Simulation summary

- Pb2ZrTaO6 [R3m]: r²SCAN density of states within about 0.2 eV of the Fermi level 0.433 states/eV per atom
- TaFeNiAl [F-43m]: GGA-PBEsol density of states within about 0.2 eV of the Fermi level 0.920 states/eV per atom, mean Fermi velocity 2.377 10⁵ m/s, spin polarisation near the Fermi level 2.37 %, shear modulus (Hill average) 67.15 GPa, Young's modulus (Hill average) 179.9 GPa, elastic constant C11 229.9 GPa
- La2AsSe [P4/mmm]: N12 density of states within about 0.2 eV of the Fermi level 0.501 states/eV per atom, mean Fermi velocity 5.117 10⁵ m/s, shear modulus (Hill average) 38.83 GPa, Young's modulus (Hill average) 98.31 GPa, elastic constant C11 118.6 GPa, elastic constant C12 70.50 GPa
- L12 Pt3In: r²SCAN density of states within about 0.2 eV of the Fermi level 0.716 states/eV per atom, mean Fermi velocity 4.212 10⁵ m/s, Drude plasma energy (mean over directions) 5.013 eV, resistivity times mean free path, ρλ (mean over directions) 9.661 10⁻¹⁶ Ω m²
- Pd5PtAg2 [P2/m]: HISS density of states within about 0.2 eV of the Fermi level 0.680 states/eV per atom
- BaTlS6I [P-6m2]: HISS+SOC (remark: doubtful) density of states within about 0.2 eV of the Fermi level 0.261 states/eV per atom
- TiPdAl [P6_3/mmc], biaxial ε_∥ = +2%, (0001) plane: OFR2 density of states within about 0.2 eV of the Fermi level 0.683 states/eV per atom, energy relative to the unstrained cell 9.519 meV/atom, mean in-plane stress, positive in tension 5.460 GPa
- SrTaIr2Al [I-4m2], using the SrHfIr2Al cell parameters: r²SCAN density of states within about 0.2 eV of the Fermi level 0.645 states/eV per atom, Drude plasma energy (mean over directions) 3.239 eV, Drude plasma energy (in the basal plane) 3.339 eV, Drude plasma energy (along c) 3.030 eV, resistivity times mean free path, ρλ (mean over directions) 17.49 10⁻¹⁶ Ω m², resistivity times mean free path, ρλ (in the basal plane) 16.48 10⁻¹⁶ Ω m²
- D022-Mn3Ga: r2SCAN+rVV10 density of states within about 0.2 eV of the Fermi level 0.519 states/eV per atom, mean Fermi velocity 3.417 10⁵ m/s, spin polarisation near the Fermi level -68.14 %, largest spin moment on one atom 3.717 μB; vs measured: ordered moment 2 μB (powder, for Mn, neutron diffraction)
- AlPtCu4 [F-43m]: MS1 density of states within about 0.2 eV of the Fermi level 0.369 states/eV per atom
- Ag2In [Cmcm], biaxial ε_∥ = +1.5%, (001) plane: HSE density of states within about 0.2 eV of the Fermi level 0.243 states/eV per atom, mean in-plane stress, positive in tension 1.521 GPa
- Ti3Ga [Pmmn]: r²SCAN density of states within about 0.2 eV of the Fermi level 0.762 states/eV per atom
- TiAs [P-6m2]: DFT-LDA density of states within about 0.2 eV of the Fermi level 0.978 states/eV per atom, mean Fermi velocity 2.331 10⁵ m/s, spin polarisation near the Fermi level -11.35 %, largest spin moment on one atom 0.650 μB
- YZrZn4 [F-43m], using the YZrAl4 cell parameters: HSE density of states within about 0.2 eV of the Fermi level 1.001 states/eV per atom
- Cu2Co2PtNi [P4/mmm], biaxial ε_∥ = -0.5%, (001) plane: GGA-PBEsol density of states within about 0.2 eV of the Fermi level 1.108 states/eV per atom, spin polarisation near the Fermi level -67.06 %, largest spin moment on one atom 1.716 μB, energy relative to the unstrained cell 0.348 meV/atom, mean in-plane stress, positive in tension -1.147 GPa
- CaPdAlSi2 [I-4m2]: optB88-vdW density of states within about 0.2 eV of the Fermi level 0.225 states/eV per atom, shear modulus (Hill average) 43.74 GPa, Young's modulus (Hill average) 113.0 GPa, elastic constant C11 153.2 GPa, elastic constant C12 44.50 GPa, elastic constant C13 58.49 GPa